Calculated properties

CsCl-type AlIr, under 1.5 GPa
functional: PET-OMat-S (machine-learned potential)
mean atomic volume: 13.6 Å³ per atom

Zr<sub>2</sub>HfSi<sub>3</sub>C<sub>6</sub> (space group P31m, trigonal)
functional: SCAN
hole effective mass (harmonic mean over directions): 0.429 m0

indium aluminum nitride (InAlN<sub>2</sub>) (space group P3m1, trigonal), +2.25% strain applied along the [1-100] axis
functional: HSE06@PBE
calculated lowest direct bandgap: 2.019 eV
measured: Al0.5In0.5N (alloy, wurtzite, P63mc): optical gap 2.56 eV (film, sputtered on sapphire, degenerate n-type 10^20-10^21 cm-3, Burstein-Moss shifted)

strontium lead titanium oxide (SrPbTi<sub>2</sub>O<sub>6</sub>) (space group P4/mmm, tetragonal), +2.4% (001) biaxial strain, out-of-plane dimension fixed
functional: DFT-r2SCAN
remark: doubtful
hole effective mass (harmonic mean over directions): 1.662 m0

aluminum oxide (Al<sub>2</sub>O<sub>3</sub>) (space group R3m, rhombohedral), -0.75% isotropic strain within the (0001) plane
functional: DFT-r2SCAN
a: 2.980 Å
c: 17.40 Å
calculated density: 3.795 g/cm3
mean nearest-neighbor separation: 1.857 Å
shortest Al–neighbor distance in the first coordination shell: 1.721 Å
distance from aluminum to the furthest atom in its first coordination sphere: 1.976 Å
measured: unstrained Al2O3 (alumina): density 3.9 g/cm³

lanthanum iron carbide (LaFe<sub>4</sub>C<sub>4</sub>) (space group P4<sub>2</sub>/nmc, tetragonal)
functional: DFT-PBE
enthalpy of formation: 0.22 eV atom⁻¹

Hf-Al-Ga compound Hf<sub>4</sub>AlGa (space group P4/nbm, tetragonal)
functional: DFT-PBE
calculated density: 11.09 g/cm3
mean nearest-neighbor separation: 2.807 Å
a: 6.781 Å
c: 5.280 Å

zirconium titanium nitride (ZrTi<sub>3</sub>N<sub>4</sub>) (space group I4/mmm, tetragonal)
functional: DFT-PBEsol
electronic density of states near the Fermi level (within about 0.4 eV): 0.422 states/eV per atom
total-energy difference E − E(ordered P4/mmm): 5.729 meV per atom

GeSi<sub>7</sub> (space group P3m1, trigonal)
functional: DFT-HSE06
calculated electronic band gap: 0.94 eV

Zr<sub>2</sub>HfCN<sub>2</sub> (space group P3m1, trigonal)
functional: LAK
enthalpy of formation: -1.61 eV atom⁻¹

Co-Ni-Cu compound Co<sub>10</sub>NiCu (space group P3m1, trigonal), -0.8% isotropic strain within the (0001) plane
functional: DFT-PBE
a: 2.482 Å
c: 24.55 Å
calculated density: 9.027 g/cm3
mean nearest-neighbor separation: 2.463 Å
shortest Ni–neighbor distance in the first coordination shell: 2.482 Å
distance from nickel to the furthest atom in its first coordination sphere: 2.506 Å

barium lanthanum tantalum oxide (Ba<sub>2</sub>LaTaO<sub>6</sub>) (space group C2/m, monoclinic)
functional: DFT-PBEsol
remark: doubtful
hole effective mass (harmonic mean over directions): 1.531 m0

RhCo (space group P-6m2), +2.4% biaxial strain in the (10-10) plane, other dimensions held
functional: SevenNet-l3i5 (machine-learned potential)
lowest optical phonon frequency at Γ (imaginary shown as negative): 117.3 1/cm

B1 LaSb
functional: DFT-PBEsol
average v<sub>F</sub>: 5.980 10⁵ m/s

scandium tantalum oxide (ScTaO<sub>4</sub>) (space group Cmmm, orthorhombic)
functional: DFT-r2SCAN
hole effective mass (harmonic mean over directions): 2.077 m0

hafnium zirconium oxide (Hf<sub>3</sub>ZrO<sub>8</sub>) (space group C222, orthorhombic)
functional: LAK
electron effective mass: 0.69 m0

cobalt nickel silicide (Co<sub>3</sub>NiSi<sub>8</sub>) (space group R-3m, rhombohedral), +3% isotropic strain within the (0001) plane
functional: DFT-PBE
electronic density of states near the Fermi level (within about 0.4 eV): 0.314 states/eV per atom
energy difference ΔE with respect to the unstrained lattice: 22.33 meV per atom
average in-plane stress (σ<sub>xx</sub> + σ<sub>yy</sub>)/2 (tensile > 0): 9.223 GPa

alpha-AlNaO<sub>2</sub> (space group R-3m, rhombohedral)
functional: DFT-r2SCAN
electron effective mass: 0.41 m0

Co<sub>6</sub>MgGe<sub>3</sub>Si<sub>3</sub> (space group P-6m2, hexagonal), -1.2% isotropic strain within the (0001) plane
functional: PET-OMat-S (machine-learned potential)
energy difference ΔE with respect to the unstrained lattice: 3.799 meV per atom
average in-plane stress (σ<sub>xx</sub> + σ<sub>yy</sub>)/2 (tensile > 0): -4.190 GPa

lanthanum nickel germanide (LaNi<sub>2</sub>Ge<sub>2</sub>) (space group I4/mmm, tetragonal)
functional: DFT (LDA)
enthalpy of formation: -0.74 eV atom⁻¹

TiScCN (space group R3m, rhombohedral)
functional: DFT-PBE
enthalpy of formation: -1.27 eV atom⁻¹

zirconium titanium selenide (ZrTiSe<sub>4</sub>), 2D slab
functional: PET-OMat-S (machine-learned potential)
lowest optical phonon frequency at Γ (imaginary shown as negative): -83.08 1/cm

cobalt nickel silicide (CoNi<sub>3</sub>Si<sub>4</sub>) (space group Pmc2<sub>1</sub>, orthorhombic), +1.6% isotropic strain within the (001) plane
functional: SevenNet-l3i5 (machine-learned potential)
energy difference ΔE with respect to the unstrained lattice: 3.116 meV per atom
average in-plane stress (σ<sub>xx</sub> + σ<sub>yy</sub>)/2 (tensile > 0): 2.603 GPa

CdSiO3 (space group Cm)
functional: DFT-r2SCAN
mean atomic volume: 11.9 Å³ per atom
measured: CdSiO3 (P21/c): volume 12.62 Å³/atom (293 K, diffraction)